Simulation summary

DFT (r2SCAN) predicts that La4Ir in Pbcm (no spin) has a V/N of 33.4 Å3/atom.
r²SCAN+rVV10 gives Rb2TiO3 in Cmce (no spin) a V/N of 19.5 Å3/atom.
DFT (r2SCAN) gives HfRhCu2 in I4/mmm a V/N of 14.2 Å3/atom.
DFT (r2SCAN) gives TiNbSbO6 in P21/c a V/N of 12.3 Å3/atom.
hybrid DFT (HSE06) predicts that Ca2Ga2O5 in Ima2 has a V/N of 12.1 Å3/atom.
rev-vdW-DF2 predicts that Y8C3O in R-3m has a V/N of 21.7 Å3/atom.
DFT (r2SCAN) gives Sc2Ni3P4 in Cmce a V/N of 13.4 Å3/atom.
DFT (r2SCAN) predicts that W24Mo7Sn in Fm-3m has a V/N of 16.0 Å3/atom.
r²SCANh predicts that HfTi16Sn7O48 in C2/m has a V/N of 10.7 Å3/atom.
DFT (r2SCAN) gives monoclinic Li2TiO3 a V/N of 8.8 Å3/atom. Experiment gives it a volume of 8.86 Å³/atom (diffraction).
DFT (r2SCAN) predicts that Ba2Ga3Sn in Fmmm has a V/N of 30.4 Å3/atom.
r²SCAN+rVV10 predicts that Bi24PtSb7Se48 in Cm has a V/N of 29.1 Å3/atom.
DFT (r2SCAN) predicts that BaIr2O6 in P-31m has a V/N of 15.1 Å3/atom.
DFT (r2SCAN) predicts that MgZr8 in Cmcm has a V/N of 23.3 Å3/atom.
vdW-DF-cx gives 1T-RhTe2 in P-3m1 a V/N of 23.6 Å3/atom. In the lab, RhTe2 (Pa-3) shows a volume of 22.27 Å³/atom (diffraction).
r²SCAN+rVV10 gives Pb8Sn7TaTe16 in Cm a V/N of 32.8 Å3/atom.
hybrid DFT (HSE06) gives ZrAl8C7 in R-3m a V/N of 11.6 Å3/atom.
rev-vdW-DF2 gives WS5 in Cmcm a V/N of 20.4 Å3/atom.
rev-vdW-DF2 gives Ga2SiS in I-42d a V/N of 21.9 Å3/atom.
r²SCAN+rVV10 gives Ag2GeSeS2 in Cmc21 a V/N of 23.1 Å3/atom.
r²SCANh predicts that YBi7Cd16Sb8O48 in R3 has a V/N of 13.6 Å3/atom.
r²SCAN+rVV10 predicts that HgZn2Te2S in Cmc21 has a V/N of 26.9 Å3/atom.
DFT (r2SCAN) predicts that In24HfSi23O72 in P312 (no spin) has a V/N of 13.5 Å3/atom.
DFT (r2SCAN) predicts that ZnBe3O4 in I-42m has a V/N of 7.9 Å3/atom.